{"compound": "monoclinic ordered GaP0.375As0.375Sb0.25", "space_group": "Pm", "system": "+5.4% [001]/[010] shear strain", "method": "AM05", "remark": "doubtful: the gap is so narrow that the bands may be crossed or inverted", "theoretical lowest direct bandgap [eV]": 0.066}
{"compound": "elpasolite LaNaCs2Cl6", "space_group": "Fm-3m", "method": "optB88-vdW", "remark": "doubtful", "direction-averaged hole mass m_h (harmonic mean) [m_e]": 1.973}
{"compound": "monoclinic In7Cu2Ag2Au", "space_group": "P2", "system": "(001)-plane biaxial strain: -1%", "method": "DFT-r2SCAN", "unit-cell edge length a [angstrom]": 5.313, "b lattice parameter [angstrom]": 9.511, "unit cell dimension c [angstrom]": 5.420, "ρ [g/cc]": 9.125, "average nearest-neighbor distance ⟨d_NN⟩ [angstrom]": 2.781, "minimum first-shell distance around Au [angstrom]": 2.805}
{"compound": "rhombohedral AlScO3", "space_group": "R3", "method": "DFT-PBE", "ρ [g/cc]": 3.744, "average nearest-neighbor distance ⟨d_NN⟩ [angstrom]": 1.952, "unit-cell edge length a [angstrom]": 5.197, "unit cell dimension c [angstrom]": 13.65, "measured": "AlScO3 (perovskite, Pnma): density 4.28 g/cm³"}
{"compound": "cubic CsNaGeCl6", "space_group": "F-43m", "system": "(110) plane strained biaxially by +1.6%, remaining dimensions unchanged", "method": "HSE06@PBE", "theoretical energy band gap [eV]": 2.80}
{"compound": "cubic ordered Sn0.125Si0.875", "space_group": "P-43m", "system": "(001) plane strained biaxially by +1%, remaining dimensions unchanged", "method": "DFT-PBE", "remark": "without LO-TO splitting", "maximum zone-center phonon frequency (no LO-TO splitting) [cm^-1]": 461}
{"compound": "rock-salt ZrN", "system": "(110)-plane biaxial strain: +3%", "method": "vdW-DF", "remark": "without LO-TO splitting", "maximum zone-center phonon frequency (no LO-TO splitting) [cm^-1]": 440}
{"compound": "trigonal Sn3TiS5Se3", "space_group": "P3m1", "system": "-2.4% axial strain in the [1-100] direction", "method": "PBE+D3(BJ)", "remark": "doubtful: the cells may differ in a second way, such as a distortion that only some of them made, so their differences needn't come from the stated change", "average nearest-neighbor distance ⟨d_NN⟩ [angstrom]": 2.548}
{"compound": "Al3Se2S", "system": "two-dimensional crystal", "method": "DFT-r2SCAN", "ionization potential [eV]": 6.20}
{"compound": "tetragonal ordered Ba0.5Sr0.5O", "space_group": "P4/mmm", "method": "rigid-ion Morse (force field)", "volume [Å³ per atom]": 19.0}
{"compound": "zinc-blende GeC", "space_group": "F-43m", "method": "DFT-PBEsol", "volume [Å³ per atom]": 11.9}
{"compound": "triclinic AlScGa4In2Se12", "space_group": "P1", "method": "AM05", "remark": "doubtful: it includes the strain energy of another functional's geometry", "formation energy [eV atom⁻¹]": -0.62}
{"compound": "L1₂-ordered AgPt3", "system": "(110)-plane biaxial strain: +1.5%", "method": "DFT (LDA)", "remark": "without LO-TO splitting", "maximum zone-center phonon frequency (no LO-TO splitting) [cm^-1]": 216}
{"compound": "tetragonal ordered CdSe0.5Te0.5", "space_group": "P4/mmm", "system": "at 1.5 GPa", "method": "DFT-PBEsol", "DOS within ~0.2 eV of E_F [states/eV per atom]": 0.366, "average Fermi velocity [10⁵ m/s]": 5.029}
{"compound": "FeCo3Si4", "space_group": "R3", "method": "TPSS", "remark": "doubtful: it includes the strain energy of another functional's geometry", "formation energy [eV atom⁻¹]": -0.64}
{"compound": "trigonal ordered Ga0.5In0.25Al0.25As", "space_group": "P3m1", "method": "MACE-MPA-0 (machine-learned potential)", "formation energy [eV atom⁻¹]": -0.34}
{"compound": "trigonal GaCdCuO3", "space_group": "P3m1", "system": "at 4 GPa", "method": "AM05+U", "DOS within ~0.2 eV of E_F [states/eV per atom]": 0.312}
{"compound": "tetragonal NiCoFe", "space_group": "I4mm", "system": "(100)-plane biaxial strain: -1%", "method": "DFT-PBEsol", "DOS within ~0.2 eV of E_F [states/eV per atom]": 1.123, "average Fermi velocity [10⁵ m/s]": 2.618, "spin polarization near E_F [%]": -66.78, "largest local magnetic moment (spin contribution) [μB]": 2.540}
{"compound": "monoclinic Pd3PtSiGe3", "space_group": "Pm", "method": "DFT-PBE", "DOS within ~0.2 eV of E_F [states/eV per atom]": 0.292}
{"compound": "Ga5AlP6", "space_group": "Cm", "system": "+1% biaxial strain in the (001) plane", "method": "GFN1-xTB (tight binding)", "strain energy per atom [meV atom⁻¹]": 2.037, "average in-plane stress (σ_xx + σ_yy)/2 (tensile > 0) [GPa]": 1.446}
{"compound": "wurtzite InAs", "space_group": "P6_3mc", "system": "(0001) plane strained biaxially by +1%, remaining dimensions unchanged", "method": "SevenNet-0 (machine-learned potential)", "remark": "without LO-TO splitting", "maximum zone-center phonon frequency (no LO-TO splitting) [cm^-1]": 185, "measured": "InAs (P63mc): highest zone-centre phonon 217.2 cm⁻¹ (nanostructure, 78 K, Raman scattering)"}
{"compound": "Mo3P", "space_group": "I-42m", "system": "-0.75% uniaxial strain along [001]", "method": "DFT-PBEsol", "volume [Å³ per atom]": 14.2, "measured": "unstrained Mo3P (I-42m): volume 14.46 Å³/atom (173 K, diffraction)"}
{"compound": "orthorhombic Ti3TaSi4", "space_group": "Pmm2", "system": "same cell size and shape as ZrTi3Si4", "method": "DFT-PBEsol", "average nearest-neighbor distance ⟨d_NN⟩ [angstrom]": 2.613, "average of the 12 shortest interatomic distances from the Ta site [angstrom]": 2.808}
{"compound": "orthorhombic CoCdO2", "space_group": "Pmc2_1", "system": "alternating spin-up and spin-down (100) planes", "method": "DFT-r2SCAN", "DOS within ~0.4 eV of E_F [states/eV per atom]": 0.188, "largest local magnetic moment (spin contribution) [μB]": 2.585}
{"compound": "rhombohedral Nb2Ta2TiN5", "space_group": "R3m", "system": "at 12 GPa", "method": "DFT-PBE", "unit-cell edge length a [angstrom]": 3.059, "unit cell dimension c [angstrom]": 37.72, "ρ [g/cc]": 10.85, "average nearest-neighbor distance ⟨d_NN⟩ [angstrom]": 2.154, "minimum first-shell distance around N [angstrom]": 2.102, "longest N bond length in the first coordination shell [angstrom]": 2.198}
{"compound": "CrO3", "space_group": "Ama2", "method": "PBE+D3(BJ)", "theoretical energy band gap [eV]": 1.98, "measured": "optical gap 2.0 eV (crystalline)"}
{"compound": "tetragonal TiAl2SrO6", "space_group": "P4/mmm", "system": "same cell size and shape as SrAl2HfO6", "method": "DFT-HSE06", "theoretical energy band gap [eV]": 1.29}
{"compound": "alpha′-FeCo", "method": "DFT-PBEsol", "magnetization M [μB per atom]": 2.24, "measured": "saturation moment per atom 2.35 μB (CsCl type (B2), atomically ordered)"}
{"compound": "cubic RuPbO3", "space_group": "Pm-3m", "method": "DFT-PBE", "DOS within ~0.2 eV of E_F [states/eV per atom]": 0.541, "spin polarization near E_F [%]": -8.33, "largest local magnetic moment (spin contribution) [μB]": 1.023}
{"compound": "monoclinic ordered In0.875Al0.125N", "space_group": "Cm", "method": "MACE-MPA-0+D3(BJ) (machine-learned potential)", "elastic-constant Debye temperature T_D [K]": 396.7}
{"compound": "VNbC2", "space_group": "P-6m2", "method": "DFT (LDA)", "DOS within ~0.2 eV of E_F [states/eV per atom]": 0.930, "average Fermi velocity [10⁵ m/s]": 2.710, "largest local magnetic moment (spin contribution) [μB]": 0.002}
{"compound": "Sn2SSe", "system": "sheet", "method": "HSE03", "theoretical energy band gap [eV]": 1.48}